According to r2SCAN+U, FeZrSbO<sub>6</sub> (P4<sub>2</sub>nm, tetragonal) has a V/N of 11.7 Å3/atom.

According to r2SCAN meta-GGA, La3Ge2Si2 (Immm) has a V/N of 24.7 Å3/atom.

According to HSE06 hybrid DFT, Cu<sub>3</sub>SiO<sub>4</sub> (C2, monoclinic) has a V/N of 11.2 Å3/atom.

At the r2SCAN meta-GGA level, PdNb<sub>3</sub>S<sub>6</sub> (P6<sub>3</sub>22, hexagonal) shows a V/N of 18.2 Å3/atom.

According to r2SCAN+rVV10, Ruddlesden-Popper Sr<sub>2</sub>ZrO<sub>4</sub> has a V/N of 15.3 Å3/atom.

According to r2SCAN meta-GGA, Ni5Al2 (Cccm) has a V/N of 11.5 Å3/atom.

At the r2SCAN meta-GGA level, Mn<sub>6</sub>AlGe (P4/mmm, tetragonal) shows a V/N of 13.9 Å3/atom.

According to HSE06+D3, Na<sub>3</sub>BP<sub>2</sub> (P2<sub>1</sub>/c, monoclinic) has a V/N of 21.5 Å3/atom. Experimentally, it has a volume of 23.12 Å³/atom (diffraction).

At the HSE06 hybrid DFT level, Ca<sub>3</sub>FeRhO<sub>6</sub> (R-3c, rhombohedral) shows a V/N of 11.8 Å3/atom. When it is measured, the volume is 11.94 Å³/atom (diffraction).

At the r2SCAN meta-GGA level, Zn<sub>3</sub>In<sub>2</sub>O<sub>6</sub> (P1, triclinic) shows a V/N of 12.6 Å3/atom.

According to r2SCAN meta-GGA, Ca<sub>2</sub>NiAlO<sub>5</sub> (Ima2, orthorhombic) has a V/N of 11.5 Å3/atom.

According to r2SCAN+rVV10, Ag<sub>2</sub>HgTeBr<sub>2</sub> (Cmc2<sub>1</sub>, orthorhombic) has a V/N of 27.9 Å3/atom.

According to r2SCAN meta-GGA, VGe<sub>2</sub> (P6<sub>2</sub>22, hexagonal) has a V/N of 14.4 Å3/atom.

At the r2SCAN+U+rVV10 level, PtVO4 (Cmmm) shows a V/N of 10.3 Å3/atom.

At the r2SCAN meta-GGA level, CaPtIn<sub>2</sub> (Cmcm, orthorhombic) shows a V/N of 22.6 Å3/atom.

According to r2SCAN+rVV10, SbI (C2/m, monoclinic) has a V/N of 38.5 Å3/atom.